DFT results

Q: What does PBE give for Sn substituting for Al (site 3 of 3) in TiTaAl6 (space group Cmmm) (under +1.5% of biaxial strain in the (001) plane ({110} on the underlying tetragonal axes), 1 in 24)?
A: The density of states within about 0.4 eV of the Fermi level is 0.298 states/eV per atom.

Q: What does r2SCAN give for Zn2SSe (space group P3m1) (biaxially strained by +3% in the (0001) plane)?
A: The calculated widest gap near the Fermi level is 1.857 eV and the calculated gap between filled and empty levels is 1.857 eV.

Q: What does r2SCAN give for the (11-20) surface plane of Pb4S2SeTe (space group R3m) (4.4 Å thick)?
A: The calculated smallest direct gap is 1.876 eV.

Task: estimate the HSE06+D3(BJ) result for Cd4S3Se (space group P3m1).
Answer: calculated widest gap near the Fermi level 1.873 eV and calculated gap between filled and empty levels 1.873 eV

Q: What does PBE+D3(BJ) give for ZrTiN2Cl2 (space group P2/m)?
A: The energy of formation is -1.8 eV per atom.

Task: estimate the GLLB-SC result for zinc-blende GaAs (space group F-43m).
Answer: calculated smallest direct gap 0.477 eV
In the lab, GaAs (F-43m) shows a band gap of 1.35 eV (cubic).

Task: estimate the SCAN result for B4Al4P6SbAs (space group Imm2).
Answer: calculated band gap 0.3 eV

Q: What does PBE give for Mn substituting for Mo in VMoO2 (space group P-3m1) (11.1% Mn) (remark: doubtful)?
A: The change in volume per atom is -0.541 %.

Task: estimate the PBE+D3(BJ) result for a two-dimensional (2D) nanosheet of orthorhombic PbO (1-layer).
Answer: cleavage energy 0.4 J/m²

Q: What does r2SCAN+D3(BJ) give for a two-dimensional (2D) nanosheet of Ga2In2SSe3 (space group Cm) (1-layer) (remark: doubtful)?
A: The electron affinity is 4.2 eV.

Task: estimate the PBEsol result for a neutral interstitial carbon atom in Rb2SbBr6 (space group Fm-3m) (periodic cell with 36 atoms).
Answer: largest shift of a host atom 1.353 Å

Task: estimate the PBE result for the (111) surface plane of L12 PtFe3 (space group Pm-3m) (6.5 Å thick).
Answer: mean distance to the nearest neighbour 2.631 Å, distance between the film's outermost nuclei 4.348 Å and shortest distance between two atoms 2.617 Å

Q: What does r2SCAN give for Li2PNO2 (space group Cmc2_1)?
A: The lattice constant a is 9.017 Å, the lattice constant b is 5.383 Å and the lattice constant c is 4.699 Å.
In experiments on it, a = 9.069, b = 5.4, c = 4.686 Å (powder X-ray diffraction, on the paper's own axes).

Q: What does r2SCAN give for the (010) surface plane of HgP4 (space group P2_1/c) (13.0 Å thick)?
A: The calculated smallest direct gap is 0.665 eV.

Task: estimate the PBEsol result for the (010) surface plane of FeCuSrO3 (space group Amm2) (7.9 Å thick).
Answer: net moment 0.7 μB per atom

Task: estimate the r2SCAN result for phase III KNO3.
Answer: volume 15 Å³ per atom
As measured, it has a volume of 15.92 Å³/atom (diffraction).

Task: estimate the LDA result for a niobium dopant on a molybdenum site in 2H-MoSe2 (biaxial ε∥ = +3% on (0001), 12.5% Nb).
Answer: calculated gap between filled and empty levels 0.000 eV

Task: estimate the HSE06 result for a neutral nitrogen-on-silicon antisite in beta-Si3N4 (periodic cell with 28 atoms).
Answer: calculated gap between filled and empty levels 0.000 eV

Task: estimate the MACE-MPA-0 (machine-learned potential) result for In2AsP (space group P-4m2).
Answer: elastic Debye temperature 243.3 K

Q: What does PBE give for the (110) surface plane of NiS (space group Fm-3m) (9.9 Å thick)?
A: The work function is 4.8 eV.

Task: estimate the MACE-MPA-0 (machine-learned potential) result for Ag3Co (space group Pm-3m).
Answer: shear modulus (Hill average) 35.53 GPa, Young's modulus (Hill average) 95.31 GPa, highest zone-centre vibration of the computed cell 165.3 cm⁻¹, energy of mixing from Ag and Co in the Fm-3m structure 347.4 meV/atom, Poisson's ratio (Hill average) 0.341 and longitudinal speed of sound in a polycrystal 3.913 km/s

Task: estimate the PBE+D3(BJ) result for a neutral aluminum vacancy in AlInO3 (space group P6_3/mmc) (30-atom cell, chemical potentials of the pure elements) (remark: doubtful: it includes the strain energy of another functional's geometry).
Answer: defect formation energy 11.7 eV

Q: What does PBEsol give for a neutral iron vacancy in marcasite FeS2 (periodic cell with 48 atoms)?
A: The net spin moment of the cell is 1.994 μB and the largest spin moment on one atom is 0.362 μB.

Task: estimate the PBE result for the (001) surface plane of FeMnO2 (space group I4_1/amd) (6.7 Å thick).
Answer: net moment 2.1 μB per atom